DFT results

crystal; space group; case; functional; remark; result; measured
Mo2W2SeTe7; P3m1, no. 156; +3.6% shear deformation between [1-100] and [0001]; rev-vdW-DF2; -; "⟨dNN⟩ 2.708 angstrom; minimum distance from Te to its nearest neighbors 2.729 angstrom; longest Te bond length in the first coordination shell 2.749 angstrom"; -
Al2In2As3P; Pm, no. 6; -; PET-MAD-S 1.6 (machine-learned potential); -; mean atomic volume 24.8 Å^3/atom; -
TaScO4; Cmc2_1, no. 36; -; GGA-PBEsol; doubtful; conduction-band effective mass 2.02 m0; -
wurtzite ZnS; -; -; PBE+D3(BJ); -; theoretical energy band gap 2.24 eV; band gap 3.91 eV (2H, 2 K, gap at Gamma)
Ni6PtCo3Fe2; Pm, no. 6; (010) biaxial strain, ε = +2%; optB88-vdW; -; "DOS within ~0.4 eV of EF 1.075 states/eV per atom; spin polarisation of the electronic states near the Fermi level -52.41 %; highest spin magnetic moment among all atomic sites 2.798 μ_B"; -
ZrHfS4; P-4m2, no. 115; -; GLLB-SC; -; conduction-band effective mass 0.53 m0; -
SnZnO2; P4mm, no. 99; -; vdW-DF-cx; -; directional harmonic mean hole mass ⟨1/mh*⟩⁻¹ 0.746 m0; -
tetragonal PbTiO3; P4mm; +1.2% biaxial strain in the (100) plane; revPBE; -; "strain energy 1.290 meV/atom; average in-plane stress (σxx + σyy)/2 (tensile > 0) 1.180 GPa"; -
TiZrO4; Cmmm, no. 65; +3% shear deformation between [100] and [010]; rigid-ion Morse (force field); without LO-TO splitting; top zone-centre optical mode 910 1/cm; unstrained TiZrO4 (alloy, Pbcn): highest zone-centre phonon 799 cm⁻¹ (Raman spectroscopy)
NbSnPb2O6; P4/mmm, no. 123; -; GGA-PBEsol; -; "mass density 8.857 g/cm³; ⟨dNN⟩ 2.182 angstrom; cell length a 4.077 angstrom; length of lattice vector c 8.144 angstrom; avg. NN distance at the Nb site (6 neighbors) 2.016 angstrom"; -
V3CsSbO9; Pmn2_1, no. 31; -; PBE+U; -; highest spin magnetic moment among all atomic sites 1.090 μ_B; -
HgMnSSe; P3m1, no. 156; P = 2 GPa; GGA-PBEsol; -; "cell length a 4.097 angstrom; length of lattice vector c 6.646 angstrom; mass density 6.301 g/cm³; ⟨dNN⟩ 2.420 angstrom; minimum distance from S to its nearest neighbors 2.324 angstrom; longest S bond length in the first coordination shell 2.536 angstrom"; -
B2 CsCl; -; (111) biaxial strain, ε = -1.5%; GGA-PBE; -; "strain energy 1.252 meV/atom; average in-plane stress (σxx + σyy)/2 (tensile > 0) -0.310 GPa"; -
TaTiSi2; Pmm2, no. 25; -; PET-MAD-S 1.6 (machine-learned potential); -; B0 146 GPa; -
MnTiO3; R3c; -; SCAN; -; highest spin magnetic moment among all atomic sites 4.417 μ_B; ordered moment 3.9 μB (for Mn, 2 K, neutron diffraction)
simple cubic Sb; -; P = 0.5 GPa; WC; -; B0 67 GPa; Sb (R-3m) at ambient pressure: bulk modulus 42 GPa (298 K)
Cd2InGaO5; P63/mmc; -; GLLB-SC; -; theoretical Eg^dir 1.729 eV; -
GeSi7; P-4m2, no. 115; -; GGA-PBE; -; "elastic stiffness constant C33 146.6 GPa; elastic stiffness constant C44 72.83 GPa; VRH Poisson's ratio 0.211; hardness (Vickers, empirical estimate) 9.238 GPa; polycrystalline longitudinal sound velocity 7.882 km s⁻¹; transverse acoustic velocity vT in polycrystalline form 4.771 km s⁻¹"; -
TiZr2GeO8; Cm, no. 8; -; LDA; doubtful; directional harmonic mean hole mass ⟨1/mh*⟩⁻¹ 7.833 m0; -
MnCo2Ni; Pmma; -; PET-OMat-S (machine-learned potential); without LO-TO splitting; top zone-centre optical mode 278 1/cm; -
NiRuSi4; R-3m, no. 166; P = 2.5 GPa; r²SCAN; -; mean atomic volume 13.7 Å^3/atom; -
HfZrGe2O8; I-4; -2% biaxial strain in the (001) plane; GGA-PBE; -; strain along the (001) plane normal 1.843 %; -
InScGa2O6; R3, no. 146; (0001) biaxial strain, ε = -2%; r²SCAN; -; "strain energy 11.63 meV/atom; average in-plane stress (σxx + σyy)/2 (tensile > 0) -8.666 GPa"; -
Pt3ZrSi3Ge; Pm, no. 6; -; LDA; -; theoretical energy band gap 0.00 eV; -